Computed values

crystal, symmetry, case, experiment, theory, remark, result
HgTe, F-43m, -, "shear modulus 14.7 GPa, Young's modulus 39.4 GPa (290 K, Hill average from single-crystal stiffnesses), Poisson's ratio 0.344 (isotropic average of measured elastic constants), C11 53.61 GPa (single crystal, 298 K), C12 35.8 GPa (zincblende, 300 K)", DFT (PBE), -, effective isotropic shear modulus μ 13.1 GPa; isotropic modulus of elasticity E 34.9 GPa; effective isotropic Poisson ratio 0.330; elastic modulus C11 44.0 GPa; elastic modulus C12 29.3 GPa; elastic modulus C13 29.3 GPa
Nb2Cs3AsSe11, "Cc, #9", -, -, DFT (PBEsol), -, enthalpy of formation -0.8 eV per atom
cubic Y2O3, -, -, volume 14.89 Å³/atom (diffraction), vdW-DF2, -, V/N 16 Å3/atom
C15 Rh2Sm, -, -, saturation moment per atom 0.177 μB (cubic Laves), BEEF-vdW, 4f moments left out, magnetic moment 0.0 μ_B/atom
chalcanthite (CuSO4·5H2O), -, using the r2SCAN-rVV10 relaxed structure, -, B3LYP, -, computed E_gap 4.4 eV
ZrSrO3, "Pnma, #62", -, volume 13.79 Å³/atom (diffraction), optB88-vdW, -, V/N 14 Å3/atom
Ti4Sm2BaO12, "Pm, #6", -, -, r²SCAN+D3, -, V/N 12 Å3/atom
half-Heusler NiTiSb, -, -, volume 16.87 Å³/atom (diffraction), DFT (PBE), -, V/N 18 Å3/atom
RhAs3, Im-3, -, -, DFT-LDA, -, elastic modulus C33 259 GPa; elastic modulus C44 77.4 GPa; elastic modulus C66 77.4 GPa
monoclinic CuO, C2/c, -, -, PBE+D3, "the same as without the splitting, since it is a metal in PBE+D3", highest zone-center phonon frequency with LO-TO splitting 530 cm-1
GaF3, R-3c, -, band gap 9.6 eV (rhombohedral), rVV10, -, computed direct gap Eg^dir 4.62 eV
α-P4S3, -, -, volume 24.29 Å³/atom (diffraction), rev-vdW-DF2, -, V/N 24 Å3/atom
zinc blende BP, "F-43m, #216", r²SCAN-relaxed geometry, "band gap 2.0 eV (adamantine, 300 K)", r²SCAN0, -, computed E_gap 2.7 eV
ceria (CeO2), "Fm-3m, #225", -, "refractive index 2.2 (fluorite, infrared)", revPBE, "of the electrons alone, at long wavelengths", refractive index 2.82; birefringence Δn 0.000
Ca2N, "R-3m, #166", -, bulk modulus 45 GPa (synchrotron powder XRD in a diamond-anvil cell at room temperature), MS2, -, bulk modulus K 36 GPa
Bi2Fe4O9, Pbam, on the r2SCAN+U structure, "Bi2Fe4O9 (Pbam): smallest direct gap 2.8 eV (film, optical)", r²SCAN0, -, computed direct gap Eg^dir 5.07 eV
HoCoO3, Pnma, -, "a = 5.416, b = 7.375, c = 5.144 Å (diffraction, on the paper's own axes)", revTPSS, -, unit-cell edge length a 5.453 Å; b lattice parameter 7.334 Å; c-axis lattice parameter 5.070 Å
luberoite (Pt5Se4), -, -, "a = 6.577, b = 4.61, c = 11.122 Å (X-ray diffraction, on the paper's own axes)", rVV10, -, unit-cell edge length a 6.752 Å; b lattice parameter 4.742 Å; c-axis lattice parameter 11.456 Å; β 101.50 deg
Al14Ca12O33, "I-4, #82", -, "Al14Ca12O33 (mayenite, I-43d): formation enthalpy -19431 kJ/mol (298 K)", BLYP, -, enthalpy of formation -3.3 eV per atom
Bi7O5F11, C2, -, "volume 14.85 Å³/atom (293 K, diffraction)", BLYP, -, V/N 16 Å3/atom
layered perovskite Sr2RuO4, I4/mmm, -, "Debye temperature 414 K (polycrystal, calorimetric)", DFT (PBEsol), -, compressional wave velocity vp 6.32 km/s; vT 3.34 km/s; Debye temperature TD 468 K
B1 RbCl, -, -, "electronic permittivity 2.19 (rock-salt, square of optical refractive index)", PBE+D3, -, electronic contribution to the dielectric constant 2.33
hexagonal La2O3, P-3m1, -, La2O3 (Ia-3): volume 18.62 Å³/atom (diffraction), PBE0, -, V/N 16 Å3/atom
CaCu5-type Ni5La, -, -, volume 14.42 Å³/atom (diffraction), HSE06+D3, -, V/N 14 Å3/atom
rock salt UO, -, -, -, r²SCAN0, -, magnetic moment 1.2 μ_B/atom
aragonite CaCO3, "Pnma, #62", -, volume 12.53 Å³/atom (diffraction), DFT-LDA, -, V/N 11 Å3/atom
InO3H3, "R-3, #148", r²SCAN-relaxed geometry, InO3H3 (Im-3): band gap 5.17 eV, r²SCAN0, -, computed direct gap Eg^dir 5.87 eV
B19 PtTi, -, -, PtTi (Pm-3m): volume 16.26 Å³/atom (diffraction), PBE0, -, V/N 15 Å3/atom
trirutile Ta2CoO6, -, -, -, DFT (PBEsol), -, spin moment per Co atom 2.44 Bohr magnetons
Ni3S4, Fd-3m, -, "formation enthalpy -301.2 kJ/mol, or -0.446 eV/atom (298 K)", DFT (PBEsol), -, enthalpy of formation -0.5 eV per atom
antifluorite Be2B, Fm-3m, -, a = 4.661 Å (fluorite type), HSEsol, -, unit-cell edge length a 4.548 Å
L10 RhTi, -, -, "RhTi (phase not stated): formation enthalpy -143 kJ/mol (calorimetry at 1400 K, high-temperature mixing calorimetry)", revPBE, -, enthalpy of formation -0.7 eV per atom